First-principles data

Within PBEsol, sinoite (disilicon dinitride oxide) (+2% axial strain in the [001] direction) (remark: without LO-TO splitting) is found to have a highest optical phonon frequency at Γ of 1062 1/cm.
vanadium mononitride in No. 225 (constrained to the NbN lattice) was studied in PBEsol, where its electronic DOS in a window of about ±0.2 eV centered on the Fermi energy equals 1.238 states/eV per atom, its spin polarization P close to the Fermi level equals 51.89 % and its maximum local spin moment equals 0.808 μB.
TaMo3S8 in P-6m2 was studied in revTPSS, where its electronic DOS in a window of about ±0.4 eV centered on the Fermi energy equals 0.170 states/eV per atom.
Measurements on SrRuO3 (orthorhombic distorted perovskite (GdFeO3 type), Pnma) find a saturation moment per atom of 0.28 μB (high-field magnetization). SRO in No. 123 was studied in r²SCAN, where its magnetic moment equals 0.00 Bohr magnetons per atom.
Within WC, La<sub>2</sub>O<sub>6</sub>RuV in No. 123 is found to have a spin polarization P close to the Fermi level of 64.61 %.
HfO<sub>6</sub>Pb<sub>2</sub>Zr in No. 38 was studied in PBE, where its volume per atom equals 14.8 Å³ per atom.
copper indium oxide in No. 99 was studied in MACE-MPA-0 (machine-learned potential) (remark: doubtful: it includes the strain energy of another functional's geometry), where its formation energy equals -0.84 eV/atom.
AuCoCu<sub>2</sub>Sn<sub>4</sub> in No. 10 (-2% biaxial strain parallel to (001)) was studied in SCAN, where its calculated bandgap energy equals 0.00 eV.
A sheet of HfSTe (-1.2% biaxial strain in its plane) was studied in PBEsol (remark: without LO-TO splitting), where its highest optical phonon frequency at Γ equals 303 1/cm.
TiNbC2 in P4/mmm (+3% biaxial strain in the (001) plane) was studied in PBEsol, where its electronic DOS in a window of about ±0.2 eV centered on the Fermi energy equals 0.340 states/eV per atom, its mean Fermi velocity ⟨v<sub>F</sub>⟩ equals 6.244 10⁵ m/s, its strain energy E<sub>s</sub> equals 36.99 meV/atom and its mean in-plane normal stress in the tension-positive convention equals 17.68 GPa.
zirconium(IV) sulfide in No. 137 was studied in GW (G0W0 from PBE), where its calculated minimum direct band gap equals 1.644 eV.
In experiments on CdS (F-43m), the volume is 24.81 Å³/atom (diffraction). Within LDA, rock-salt CdS in Fm-3m is found to have a volume per atom of 19.0 Å³ per atom.
Within HSE06, In2SSe2 in P-3m1 (-2% biaxial strain in the (0001) plane) is found to have a calculated bandgap energy of 0.55 eV.
GeSiSn<sub>3</sub> in No. 160 (-2% biaxial strain parallel to (0001)) was studied in PBE, where its unit cell dimension a equals 4.332 Å, its c equals 54.56 Å, its mass per unit volume equals 5.133 g/cm^3, its ⟨d<sub>NN</sub>⟩ equals 2.617 Å, its minimum first-shell coordination distance d<sub>min</sub> of Sn equals 2.630 Å and its first-shell Sn bond distance (max.) equals 2.883 Å.
Within PBEsol, CrSSe in No. 156 is found to have an electronic DOS in a window of about ±0.4 eV centered on the Fermi energy of 0.570 states/eV per atom, a spin polarization P close to the Fermi level of 74.65 % and a maximum local spin moment of 2.545 μB.
Measurements on CeO2 (Fm-3m) find a band gap of 3.23 eV (fluorite, diffuse reflectance). Within PBEsol+SOC, ceria (cerium dioxide) in No. 225 is found to have a calculated bandgap energy of 1.91 eV.